According to PBE, ordered Hf0.25Ti0.75O2 in Immm, No. 71 has an a of 6.075 Å, a unit-cell edge length b of 6.625 Å, a c lattice constant of 6.678 Å, a volumetric mass density of 5.561 g/cc and a mean nearest-neighbour (NN) spacing of 1.973 Å.

At the PBE level, CNTi2 in R-3m, No. 166 shows an a of 3.033 Å, a c lattice constant of 14.90 Å, a volumetric mass density of 5.108 g/cc, a mean nearest-neighbour (NN) spacing of 2.144 Å, a shortest N nearest-neighbour distance of 2.153 Å and a maximum distance from N to its first-shell neighbors of 2.153 Å.

According to PBE, ordered Sc0.5Ga0.5N in P4/mmm, No. 123 has an a of 3.116 Å, a c lattice constant of 4.438 Å, a volumetric mass density of 5.499 g/cc, a mean nearest-neighbour (NN) spacing of 2.203 Å, a shortest Sc nearest-neighbour distance of 2.203 Å and a maximum distance from Sc to its first-shell neighbors of 2.219 Å.

At the rev-vdW-DF2 level, CdPbTe2 in P-6m2, No. 187 (external pressure of 1.5 GPa) shows an a of 4.500 Å, a c lattice constant of 17.76 Å, a volumetric mass density of 6.128 g/cc, a mean nearest-neighbour (NN) spacing of 2.863 Å, a shortest Te nearest-neighbour distance of 2.745 Å and a maximum distance from Te to its first-shell neighbors of 3.030 Å.

At the PBE+D3(BJ) level, MgIn2Se4 in I-42d shows an a of 9.297 Å, a c lattice constant of 8.410 Å, a volumetric mass density of 5.207 g/cc, a mean nearest-neighbour (NN) spacing of 2.618 Å and a shortest In–X distance (X any atom) of 2.616 Å.

At the PBE+D3(BJ) level, Se5Te in C2, No. 5 (biaxially strained by +1.5% in the (010) plane) shows an a of 12.87 Å, a unit-cell edge length b of 4.030 Å, a c lattice constant of 7.249 Å, a volumetric mass density of 5.550 g/cc, a mean nearest-neighbour (NN) spacing of 2.495 Å and a shortest Te nearest-neighbour distance of 2.675 Å.

As measured, InP (P63mc) has a = 4.142, c = 6.801 Å (nanostructure, X-ray diffraction). As measured, unstrained InP (F-43m) has a density of 4.78 g/cm³ (single crystal, 298 K). According to PBE, wurtzite InP in P63mc (+3% uniaxial strain along [0001]) has an a of 4.179 Å, a c lattice constant of 7.103 Å, a volumetric mass density of 4.507 g/cc, a mean nearest-neighbour (NN) spacing of 2.584 Å, a shortest P nearest-neighbour distance of 2.584 Å and a maximum distance from P to its first-shell neighbors of 2.627 Å.

At the PBE+D3(BJ) level, Bi5GaIn5Sb in Pmm2, No. 25 (uniaxial strain ε = +2% along [010]) shows an a of 4.844 Å, a unit-cell edge length b of 4.974 Å, a c lattice constant of 14.26 Å, a volumetric mass density of 8.753 g/cc, a mean nearest-neighbour (NN) spacing of 3.087 Å and a shortest Bi nearest-neighbour distance of 3.057 Å.

At the r2SCAN level, N5Sc4Y in I4/m, No. 87 shows an a of 7.258 Å, a c lattice constant of 4.609 Å, a volumetric mass density of 4.634 g/cc and a mean nearest-neighbour (NN) spacing of 2.230 Å.

According to PBEsol, AsGaInN in R3m, No. 160 has an a of 3.608 Å, a c lattice constant of 19.87 Å, a volumetric mass density of 6.081 g/cc, a mean nearest-neighbour (NN) spacing of 2.237 Å, a shortest Ga nearest-neighbour distance of 2.132 Å and a maximum distance from Ga to its first-shell neighbors of 2.132 Å.

At the r2SCAN level, CN5V6 in P2/m, No. 10 (biaxially strained by -1% in the (001) plane) shows an a of 4.986 Å, a unit-cell edge length b of 2.874 Å, a c lattice constant of 7.204 Å, a volumetric mass density of 6.237 g/cc, a mean nearest-neighbour (NN) spacing of 2.026 Å and a shortest N nearest-neighbour distance of 2.039 Å.

At the PBE level, ZnSiN2 (zinc silicon nitride) in P3m1, No. 156 (biaxially strained by +1.5% in the (0001) plane) shows an a of 3.119 Å, a c lattice constant of 5.238 Å, a volumetric mass density of 4.572 g/cc, a mean nearest-neighbour (NN) spacing of 1.802 Å, a shortest Zn nearest-neighbour distance of 1.969 Å and a maximum distance from Zn to its first-shell neighbors of 2.130 Å.